Simulation summary

Calculations on Co4Cu3 [R-3m] with SevenNet-l3i5 (machine-learned potential) yield a bulk modulus of 208 GPa. In the lab, Ni3V (I4/mmm) shows a volume of 11.14 Å³/atom (diffraction). Calculations on Ni3V [P6_3/mmc] with r²SCAN yield a volume of 10.9 Å³/atom. With SCAN0, we obtain for BaBiHgNa [F-43m] (+1% biaxial strain in the (111) plane) a theoretical smallest direct gap of 1.728 eV. With HSE06, we obtain for Ba2S5SnSr2 [P1] (P1 order with 44% unlike pairs) a theoretical band gap of 2.36 eV. Calculations on BaZnSb2 [P4/nmm] (+2.4% biaxial strain in the (001) plane, other dimensions held) with PBEsol (remark: doubtful) yield a density of states within about 0.2 eV of the Fermi level of 0.158 states/eV per atom. Calculations on C6H8P2O4S [P21/m] with HSE06+D3 (remark: doubtful: two programs disagree under rVV10) yield a lattice constant a of 6.998 Å and a lattice constant b of 6.634 Å. With LDA, we obtain for Ir4NiCu [P3m1] a density of states within about 0.2 eV of the Fermi level of 1.282 states/eV per atom. Calculations on AsB3In2N4 [Imm2] (+3% biaxial strain in the (001) plane) with r2SCAN+D3(BJ) yield a volume of 11.9 Å³/atom.